Simulation summary

| crystal | space group | system | method | remark | ω_max(Γ) [cm-1] | observed |
|---|---|---|---|---|---|---|
| Zr2RuHg | #123 | - | r2SCAN | without LO-TO splitting | 221 | - |
| KNa2ZnH5 | #71 | (001)-plane biaxial strain: -1.5%, cell clamped out of plane | r2SCAN+D3(BJ)-ATM | without LO-TO splitting | 1394 | - |
| InAlPBi | P-4m2 | - | PBEsol | without LO-TO splitting | 351 | - |
| BaCaAuAs | F-43m | - | PBEsol | without LO-TO splitting | 137 | - |
| alpha-NSe | - | under 2 GPa pressure | rVV10 | without LO-TO splitting | 744 | - |
| Ni2CuAl | #139 | (001) in-plane biaxial strain of +0.5% | PET-OMat-S (machine-learned potential) | without LO-TO splitting | 322 | - |
| FeB2 | #191 | - | LDA | without LO-TO splitting | 824 | - |
| Ag2Na3H5 | #12 | - | PBEsol | without LO-TO splitting | 1389 | - |
| ZnGaAlS4 | #82 | - | PBEsol | without LO-TO splitting | 445 | - |
| CuSbSe | #62 | - | r2SCAN | without LO-TO splitting | 215 | - |
| Mo2CGe | #160 | - | PBEsol | without LO-TO splitting | 592 | - |
| LaAg2InO4 | P-3m1 | - | PET-OMAD-S+D3(BJ) (machine-learned potential) | without LO-TO splitting | 653 | - |
| Hf2Se | P63/mmc | - | HSE06 | without LO-TO splitting | 218 | - |
| Ga2AlSb3 | P3m1 | - | HSE06 | without LO-TO splitting | 332 | - |
| RbReCl6 | #148 | at the lattice parameters of CsReCl6 | r2SCAN | without LO-TO splitting | 368 | - |
| TiIrRhIn | #119 | (001)-plane biaxial strain: +1%, cell clamped out of plane | PBEsol | without LO-TO splitting | 230 | - |
| YInSe2 | #166 | - | PET-OMat-S (machine-learned potential) | without LO-TO splitting | 192 | - |
| Ti5Al | #65 | - | HSE06 | without LO-TO splitting | 296 | - |
| LaYC4 | Cmmm | - | r2SCAN | without LO-TO splitting | 1699 | - |
| Mo2CuRuNi2Ga2 | C222 | - | PET-OMat-S (machine-learned potential) | without LO-TO splitting | 270 | - |
| Pb3Ge5 | #38 | (010) in-plane biaxial strain of +2.25% | PBEsol | without LO-TO splitting | 239 | - |
| Zr2TiAu | #123 | - | HSE06 | without LO-TO splitting | 242 | - |
| InAl5P6 | #146 | - | PET-OMat-S (machine-learned potential) | without LO-TO splitting | 432 | - |
| CuAu-ordered CuInS2 | #115 | - | r2SCAN | without LO-TO splitting | 306 | CuInS2 (I-42d): highest zone-centre phonon 328 cm⁻¹ (infrared spectroscopy) |